{"formula": "M'-YTaO4", "sg": "P2/c", "xc": "GGA-PBE", "density [g/cm^3]": 7.369, "mean nearest-neighbour (NN) spacing [Å]": 1.984, "unit-cell parameter a [Å]": 5.141, "lattice parameter b [Å]": 5.526, "c-axis lattice parameter [Å]": 5.330, "angle between the a and c axes of the conventional cell [degrees]": 96.43, "measured": "a = 5.295, b = 5.46, c = 5.108 Å (M' monoclinic, 300 K, P2/a setting, powder XRD, on the paper's own axes); YTaO4 (M' monoclinic, P2/c): density 7.55 g/cm³ (lightly doped phosphor)"}
{"formula": "ZrHfTi2O8", "sg": "P2", "xc": "GGA-PBE", "density [g/cm^3]": 5.238, "mean nearest-neighbour (NN) spacing [Å]": 1.963, "unit-cell parameter a [Å]": 5.511, "lattice parameter b [Å]": 5.523, "c-axis lattice parameter [Å]": 5.818, "angle between the a and c axes of the conventional cell [degrees]": 118.0}
{"formula": "AlGa3O6", "sg": "Cm", "xc": "GGA-PBE", "density [g/cm^3]": 5.214, "mean nearest-neighbour (NN) spacing [Å]": 1.877, "unit-cell parameter a [Å]": 12.30, "lattice parameter b [Å]": 3.037, "c-axis lattice parameter [Å]": 5.835, "angle between the a and c axes of the conventional cell [degrees]": 104.0}
{"formula": "Nb3VO8", "sg": "C222", "xc": "DFT-LDA", "density [g/cm^3]": 5.763, "mean nearest-neighbour (NN) spacing [Å]": 1.949, "unit-cell parameter a [Å]": 5.556, "lattice parameter b [Å]": 8.542, "c-axis lattice parameter [Å]": 5.557, "average distance from Nb to its 6 nearest neighbors [Å]": 2.011}